| Crystal | Symmetry | System | experiment | Theory | Remark | Volume [Å³/atom] |
|---|---|---|---|---|---|---|
| C$_5$H$_5$FIN | No. 11 | - | - | PET-MAD-S 1.6+D3(BJ) (machine-learned potential) | doubtful: it relaxed to a cell whose proportions differ from the given one's by over 8% | 13.6 |
| Hf$_2$CoSi$_2$ (hafnium cobalt silicide) | No. 12 | - | - | GGA-PBEsol | - | 15.1 |
| B1 Fe5 Ge2 | No. 140 | biaxial ε$_∥$ = +3%, (100) plane | - | GGA-PBEsol | - | 11.3 |
| L12 PtNi$_3$ | - | uniaxial strain ε = -1.5% along [110] | - | optPBE-vdW | - | 12.3 |
| shandite-type Rh$_3$Pb$_2$S$_2$ | - | biaxial ε$_∥$ = +1.6%, (0001) plane | - | r²SCAN | - | 19.4 |
| MnP-type vanadium(II) sulfide | - | - | volume = 14.11 Å³/atom (diffraction) | GGA-PBEsol | - | 13.0 |
| Rb2MnCl6 | Fm-3m | spins parallel | Rb2MnCl6 (Fm-3m): volume = 26.45 Å³/atom (diffraction) | GGA-PBEsol | - | 26.0 |
| Nb$_2$Co$_8$NiTi intermetallic | No. 156 | - | - | SevenNet-0 (machine-learned potential) | - | 12.3 |